Calculated properties

Calculations on hexagonal Al4 Ti5 (P6_3/mcm) (using the Zr5Al4 cell parameters) with r2SCAN yield an average distance from each atom to its closest neighbor of 2.832 Å and an average distance from the Ti site to its first coordination shell of 3.107 Å.

With r2SCANh, we obtain for trigonal C6 N6 Na2 Pt1 (P-31m) (biaxially strained by +1.5% in the (0001) plane) a theoretical E_gap of 6.88 eV.

With EAM (force field), we obtain for Ti5Co4Al (P4/mmm) (-1% biaxial strain in the (110) plane) (remark: doubtful: it relaxed to a cell whose proportions differ from the given one's by over 8%) a mean atomic volume of 14.7 Å^3/atom.

With HSE06, we obtain for orthorhombic Cu2 Se4 Si1 Zn1 (Pmn2_1) (biaxially strained by +2% in the (010) plane) an a-axis length of 7.925 Å, a lattice parameter b of 6.723 Å, a cell length c of 6.610 Å, a density ρ of 5.059 g/cm3, an average distance from each atom to its closest neighbor of 2.355 Å and a smallest first-neighbour distance of zinc of 2.459 Å. As measured, Cu2 Se4 Si1 Zn1 (Pmn21) has a = 7.83, b = 6.737, c = 6.449 Å (295 K, X-ray powder diffraction, on the paper's own axes). As measured, unstrained Cu2 Se4 Si1 Zn1 (orthorhombic wurtz-stannite, Pmn21) has a density of 5.25 g/cm³ (calculated from X-ray cell).

Calculations on rhombohedral Mg1 Se3 Te1 Zn3 (R3m) with HSE06 yield a theoretical E_gap of 1.67 eV.

With r2SCAN, we obtain for NbW2Al6 (C222) a theoretical E_gap of 0.00 eV.

Calculations on trigonal Pd2 Sc1 Te3 (P-3m1) with rVV10 yield a mean density of states in a window of roughly ±0.4 eV centred on E_F of 0.508 states/eV per atom.

Calculations on triclinic C9H11ClN2O (P-1) (at 1.5 gigapascals) with optB86b-vdW yield a theoretical E_gap of 2.71 eV.

Calculations on rhombohedral KNbO3 (R3m) with HSE06 yield a theoretical lowest direct bandgap of 4.877 eV.

With MACE-MPA-0 (machine-learned potential), we obtain for rhombohedral Be1 Cd6 Te7 (R3m) a mean atomic volume of 34.7 Å^3/atom.

With MS-PBEl, we obtain for tetragonal Ba1 Fe2 O6 Sn1 (P4/mmm) a mean atomic volume of 11.9 Å^3/atom.

With LAK, we obtain for orthorhombic As1 Hf6 P3 Sc2 (Amm2) (remark: doubtful: it includes the strain energy of another functional's geometry) a formation enthalpy of -0.81 eV atom⁻¹.

With HSE06, we obtain for FeAgO4 (I-4) (+0.8% biaxial strain in the (100) plane) (remark: doubtful) a theoretical E_gap of 0.64 eV.

Calculations on hexagonal Au1 Ba1 Sn1 (P-6m2) with PBEsol yield a formation enthalpy of -0.72 eV atom⁻¹.

With r2SCAN, we obtain for orthorhombic Ca1 Ni2 O3 (Immm) a net magnetization of 0.67 μB/atom.

With GFN1-xTB (tight binding), we obtain for 14H-SiC (P3m1) a m_e* of 0.64 mₑ. In experiments on SiC (α, P63mc), the electron mass is 0.6 m_e (averaged effective mass).

Calculations on tetragonal Cu1 P1 S3 (P4_2/mnm) (at 1 gigapascals) with r2SCAN yield an orientationally averaged effective hole mass (harmonic average) of 1.313 mₑ.

Calculations on rhombohedral Gd1 Sb2 Y1 (R-3m) with r2SCAN yield a mean density of states in a window of roughly ±0.2 eV centred on E_F of 0.117 states/eV per atom, a spin polarization near E_F of 12.69 % and a maximum spin magnetic moment on a single atom of 6.809 Bohr magnetons.

With PET-OMAD-S (machine-learned potential), we obtain for Mg2AgAlTe4 (I-42m) (-1.5% biaxial strain in the (100) plane, other dimensions held) a strain energy E_s of 3.916 meV/atom and a mean in-plane stress (negative in compression) of -1.375 GPa.

With rev-vdW-DF2, we obtain for Pt5S3Se6Te (P3m1) (+1.5% biaxial strain in the (0001) plane) a mean atomic volume of 20.2 Å^3/atom.

With SevenNet-l3i5 (machine-learned potential), we obtain for monoclinic C1 Se2 Ti6 (C2/m) a formation enthalpy of -0.85 eV atom⁻¹.

Calculations on orthorhombic Hg2 Rb1 Sc1 Te4 (I222) (under +1.5% shear between [010] and [100]) with HSE06 yield an average distance from each atom to its closest neighbor of 2.835 Å, a smallest first-neighbour distance of mercury of 2.654 Å and a longest Hg–neighbour distance in the first coordination sphere of 2.660 Å.

Calculations on tetragonal C4 Co1 Hg1 N4 Se4 (I-4) (biaxially strained by -0.8% in the (001) plane) with r2SCAN (remark: doubtful: it relaxed to a cell whose proportions differ from the given one's by over 8%) yield an orientationally averaged effective hole mass (harmonic average) of 2.219 mₑ, a maximum spin magnetic moment on a single atom of 2.477 Bohr magnetons, a strain energy E_s of 0.153 meV/atom and a mean in-plane stress (negative in compression) of -0.141 GPa.

Calculations on pyrite-type SiN2 (biaxially strained by -2.4% in the (001) plane) with PBEsol yield a mean atomic volume of 7.0 Å^3/atom.